DFT results

We ran PBEsol on B2 PdAl in Pm-3m, cubic (biaxially strained by -1.2% in the (001) plane) (remark: doubtful: the k-mesh, or the interpolation on it, may be too coarse) and found that its volume is 14.0 Å3/atom.
Experimentally, BS (R-3m) has a band gap of 3.1 eV (rhombohedral layered r-BS, powder, 300 K, UV-visible absorption spectroscopy). When r-BS is calculated with DD-r2SCANH, the calculated band gap is 3.19 eV.
We ran SevenNet-0 (machine-learned potential) on Ba2ScAsS3O3 in Fmm2 and found that its volume is 19.7 Å3/atom.
When tetragonal Cs5AgCl4 in I4/mmm, tetragonal (-0.8% strain applied along the [001] axis) is calculated with HSE06, the volume is 45.9 Å3/atom.
We ran PBEsol on rhombohedral Au2SrSnCl6 in R-3, rhombohedral and found that its m_e* is 0.57 m0.
We ran LDA on D019 WCo3 (-2% strain applied along the [0001] axis) and found that its DOS within ~0.2 eV of E_F is 1.016 states/eV per atom, its spin polarisation of the electronic states near the Fermi level is -0.29 % and its maximum atom-resolved spin moment is 0.058 Bohr magnetons.
As measured, Y2O3 (Ia-3) has a refractive index of 1.92 (mean index). When Y2O3 in R-3c is calculated with HSE06+BSE, the lowest direct exciton binding energy is 0.751 eV, the lowest bright exciton energy is 5.477 eV and the refractive index n at 589 nm with electron-hole interaction is 2.004.
When IrRhPt10 in C2/m (+1.5% biaxial strain in the (001) plane) is calculated with LDA, the DOS within ~0.4 eV of E_F is 1.552 states/eV per atom.
We ran r2SCAN on tetragonal CaGa2Se4 in I422, tetragonal and found that its m_e* is 0.33 m0.
When cubic MgScNiCu in F-43m, cubic is calculated with r2SCAN, the volume is 15.3 Å3/atom.
We ran PBEsol on trigonal Li2TiF6 in P-31m, trigonal and found that its relative permittivity ε_r (electronic contribution, averaged over directions) is 2.580, its isotropically averaged refractive index n(λ → ∞) is 1.606 and its optical anisotropy Δn (n_e − n_o) is 0.019.
When monoclinic HgCN2 in P2_1/c, monoclinic (-2.4% strain applied along the [001] axis) is calculated with HSE06, the calculated band gap is 3.17 eV.